compound; space group; method; theoretical electronic band gap [eV]; experimental value
Ga7GeAs3S4; Pm, monoclinic; hybrid DFT (HSE06); 1.4; -
Bi2In2Te5; P-3m1, trigonal; hybrid DFT (HSE06); 0.6; -
C29H4; P-1, triclinic; DFT (r2SCAN); 0.2; -
LiSrAsO4; P6_3, hexagonal; DFT (r2SCAN); 4.5; -
ScIrTe; F-43m; hybrid DFT (HSE06); 0.2; -
LuS2; P4/nmm, tetragonal; r2SCAN+rVV10; 0.0; -
AlZrO2N; P63/mmc; hybrid DFT (HSE06); 2.8; -
Y2Hf3O9; P-1, triclinic; hybrid DFT (HSE06); 5.8; -
Tl2HgS2; P-1, triclinic; hybrid DFT (HSE06); 1.4; -
TiNBr (titanium nitride bromide); P4/nmm, tetragonal; DD-RSH-CAM with spin-orbit coupling; 2.1; -
ordered Mg0.2Cd0.8Sb0.3As1.7; C2, monoclinic; r2SCAN+rVV10; 0.8; -
Sr2Mg(BO3)2; R-3m, rhombohedral; r2SCAN+rVV10; 5.2; Sr2Mg(BO3)2 (C2/m): optical gap 7.21 eV (single crystal, UV cut-off edge in transmission)
SrRu2H6; Pnma, orthorhombic; hybrid DFT (HSE06); 1.8; -
monoclinic Sr2CaWO6; -; hybrid DFT (HSE06); 4.7; band gap 3.51 eV (double perovskite, powder, optical gap quoted from earlier work)
Sr3NiO4; I4/mmm; hybrid DFT (HSE06); 4.1; -
Cs2AgTaTe4; Fddd, orthorhombic; hybrid DFT (HSE06); 2.2; -
BNH2; Pmma; r2SCAN+rVV10; 3.3; -
Ga3Al6Sb5As4; Imm2, orthorhombic; hybrid DFT (HSE06); 0.9; -
SbAsTe2S; R3m, rhombohedral; rev-vdW-DF2; 0.4; -
Be2AlF7; C2; DD-RSH-CAM; 15.9; -
Y3SbO3; Pnma, orthorhombic; hybrid DFT (HSE06); 0.9; -
InAlO3; R3c, rhombohedral; hybrid DFT (HSE06); 4.1; -
(SF3)(BF4) (trifluorosulfonium tetrafluoroborate); I23, cubic; hybrid DFT (HSE06); 7.9; -
Ba2ZnF6; I4/mmm, tetragonal; hybrid DFT (HSE06); 7.3; -